DFT results

Crystal; Symmetry; System; Theory; Remark; Result; observed
C6H12N2S4; #2; -; HSE06+D3(BJ); -; calculated band gap 1.3 eV; -
C3H20N4S10; #42; -; r²SCAN+D3(BJ); -; volume 14 Å3/atom; -
Nb3MoRu2; #123; -; HSE06 hybrid DFT; doubtful: it includes the strain energy of another functional's geometry; formation enthalpy -0.4 eV per atom; -
Pb4MgS3Se2; #107; under +3% shear between [100] and [001]; SCAN+rVV10; doubtful: the cells may differ in a second way, such as a distortion that only some of them made, so their differences needn't come from the stated change; calculated band gap 0.9 eV; -
LaZr; #221; with the lattice vectors of LaIn; HSE06 hybrid DFT; -; calculated band gap 0.0 eV; -
C6H14O5; #5; -; rVV10; without LO-TO splitting; ω_max(Γ) 3256 1/cm; -
LaH2Br; #166; under +1.5% shear between [11-20] and [0001]; HSE06+D3; -; "average nearest-neighbor distance 2.523 Å; shortest bond length from H to its first coordination sphere 2.334 Å; largest H–ligand distance in the first coordination shell 2.692 Å"; -
YBi3Mo4N12; C2; -; B3PW91; -; calculated minimum direct band gap 2.292 eV; -
Zn3S2Se; #186; under 2 GPa pressure; DFT (PBEsol); -; "frequency of the lowest Γ-point optical mode (negative values denote imaginary frequencies) 33.73 1/cm; average high-frequency dielectric constant 6.392; polarization-averaged long-wavelength refractive index 2.528"; -
Ag2Cu4Ir; #44; -; PET-OMAD-S (machine-learned potential); -; volume 13 Å3/atom; -
MoIr2Co; #63; -; DFT (PBEsol); -; volume 13 Å3/atom; -
CuCoSnSe4; #74; -; AM05; doubtful: it includes the strain energy of another functional's geometry; formation enthalpy -0.3 eV per atom; -
Ti2NbNi3Cu3Al3; #44; under 20 GPa pressure; r²SCAN+rVV10; -; near-Fermi-level density of states (DOS, window half-width ≈ 0.4 eV) 0.311 states/eV per atom; -
Sr2PdAg; Fm-3m; -; MACE-MPA-0 (machine-learned potential); -; volume 28 Å3/atom; -
Cr2FeCo9N3; #164; -; SevenNet-l3i5 (machine-learned potential); -; frequency of the lowest Γ-point optical mode (negative values denote imaginary frequencies) 50.05 1/cm; -
CaCu2SiSe3Te; #8; Cm-ordered, unlike-pair fraction 44%; r2SCAN meta-GGA; doubtful: it includes the strain energy of another functional's geometry; formation enthalpy -0.7 eV per atom; -
GaPO4; #12; -; HSE06 hybrid DFT; -; calculated band gap 5.0 eV; GaPO4 (P3121): band gap 7.1 eV
Pd2AuTe6; P-31m; P-31m order with 67% unlike pairs; HISS; -; calculated band gap 0.0 eV; -
C8H6O4S2W; P-1; -; rev-vdW-DF2; -; me* 3.17 mₑ; -
CaSb; P63/mmc; +4.5% biaxial strain in the (0001) plane; r2SCAN meta-GGA; doubtful: the k-mesh, or the interpolation on it, may be too coarse; volume 35 Å3/atom; -
Sr2Zn3Al; #187; biaxially strained by +1% in the (11-20) plane; r2SCAN meta-GGA; -; "a-axis length 4.570 Å; lattice constant c 8.658 Å; mass density 4.257 g/cc; average nearest-neighbor distance 2.872 Å; shortest bond length from Zn to its first coordination sphere 2.619 Å; largest Zn–ligand distance in the first coordination shell 2.647 Å"; -
TaCo5; #12; -; r2SCAN meta-GGA; -; "near-Fermi-level density of states (DOS, window half-width ≈ 0.2 eV) 0.807 states/eV per atom; near-EF spin polarization -51.60 %; arithmetic mean of the Voigt and Reuss shear moduli 85.37 GPa; VRH Young's modulus 225.1 GPa; highest spin magnetic moment among all atomic sites 1.772 Bohr magnetons; Hill-averaged Poisson ratio 0.318"; -
Al3BP4; #38; -; SCAN; -; calculated minimum direct band gap 1.319 eV; -
Mg2ZnHg4Te7; #160; -; PET-MAD-S 1.6 (machine-learned potential); -; volume 34 Å3/atom; -
NbNi2Si2; #139; -; SCAN; doubtful: it includes the strain energy of another functional's geometry; formation enthalpy -0.6 eV per atom; -
Ag2AuI3Br2; #2; with the lattice vectors of K2AuI3Br2; r2SCAN meta-GGA; -; calculated minimum direct band gap 0.201 eV; -
Cr4ZrSe8; #164; biaxially strained by +1.5% in the (0001) plane; PBEsol+DMFT; -; "largest screened d-shell local moment in the paramagnetic phase 3.083 Bohr magnetons; largest instantaneous d-shell moment m_inst 3.337 Bohr magnetons"; -
monoclinic BaBiO3; C2/m; +3% uniaxial strain along [001]; HSE06 hybrid DFT; -; "a-axis length 10.66 Å; lattice parameter b 6.068 Å; lattice constant c 6.368 Å; mass density 7.883 g/cc; average nearest-neighbor distance 2.258 Å; shortest bond length from O to its first coordination sphere 2.104 Å"; "BaBiO3 (perovskite, C2/m): a = 4.354 Å (pseudo-cubic cell parameter of monoclinic crystal, powder x-ray diffraction, on the paper's own axes); unstrained BaBiO3 (orthorhombic): density 7.88 g/cm³"
Ir7Hg; #225; -; r2SCAN meta-GGA; -; "R(589 nm) 75.61 %; n(589 nm) 2.404; k (589 nm) 5.276; n(193 nm) 1.186; k (193 nm) 1.819"; -
Sr2Cu2MgO2Se2; #139; under 4 GPa pressure; DFT (PBEsol); -; calculated band gap 1.5 eV; -
Nb6NiPt; Pm-3; -; DFT (PBEsol); -; "near-Fermi-level density of states (DOS, window half-width ≈ 0.2 eV) 1.146 states/eV per atom; arithmetic mean of the Voigt and Reuss shear moduli 87.44 GPa; VRH Young's modulus 230.4 GPa; C11 394.1 GPa; C12 118.2 GPa; C44 63.90 GPa"; -
Ti3GaC; #221; biaxially strained by -1.5% in the (001) plane; vdW-DF; -; "near-Fermi-level density of states (DOS, window half-width ≈ 0.2 eV) 0.677 states/eV per atom; E(ε) − E(0) 6.851 meV/atom; mean biaxial stress (tension positive) -5.168 GPa"; -